Ni$_5$AlSe$_2$ (I4/mmm, no. 139), two-dimensional crystal, 1L by HSE06+D3(BJ) => calculated band gap 0.00 eV
(1 1 0)-oriented Co$_5$GeSi$_4$ surface (P4/m, no. 83), slab thickness = 13.6 Å by HSE06 hybrid DFT => calculated band gap 0.00 eV
Mg2La2N2SO (Pm) by B1WC => calculated band gap 1.64 eV
Cu3Al4 (R-3m), (11-20) surface, 7.0 Å film by r2SCAN meta-GGA => calculated band gap 0.00 eV
BeZnCd$_8$S$_4$Te$_6$ (Pm, no. 6) by r2SCAN meta-GGA => calculated band gap 0.54 eV
rock-salt scandium phosphide (Fm-3m, no. 225) by M06-SX => calculated band gap 0.00 eV [experiment: band gap 1.1 eV]
KFeMo2O8 (P-3m1), (10-10) surface, 14.8 Å film by HSE12 => calculated band gap 2.78 eV
(10-10)-oriented W$_2$Co$_3$Ni$_3$ surface (R32, no. 155), slab thickness = 5.8 Å by WC => calculated band gap 0.00 eV
Y3Ge2Si2 (C2/m) by DFT (PBEsol) => calculated band gap 0.00 eV
Au$_2$CuSn$_4$ (C2/m, no. 12) by HSE12 => calculated band gap 0.00 eV
Ti$_3$Fe (C2/m, no. 12) by DFT (PBEsol) => calculated band gap 0.00 eV
(0 0 1)-oriented Sc$_2$SbSe surface (Pnma, no. 62), slab thickness = 6.7 Å by r²SCAN+SOC => calculated band gap 0.00 eV
(1 1 0)-oriented LiYS$_2$ surface (I4$_1$/amd, no. 141), slab thickness = 9.5 Å by r²SCAN+rVV10 => calculated band gap 2.05 eV
Ni$_2$InTe (Pbcm, no. 57) by HSE06 hybrid DFT => calculated band gap 0.00 eV
(11-20)-oriented BaPdGe$_2$ surface (R-3m, no. 166), slab thickness = 4.3 Å by HSE06 hybrid DFT => calculated band gap 0.00 eV
Ni (nickel) (R-3m, no. 166), (10-11)-oriented surface, slab thickness = 10.5 Å by BEEF-vdW => calculated band gap 0.00 eV [experiment: bulk Ni (Fm-3m): band gap 0 eV (a metal, no gap)]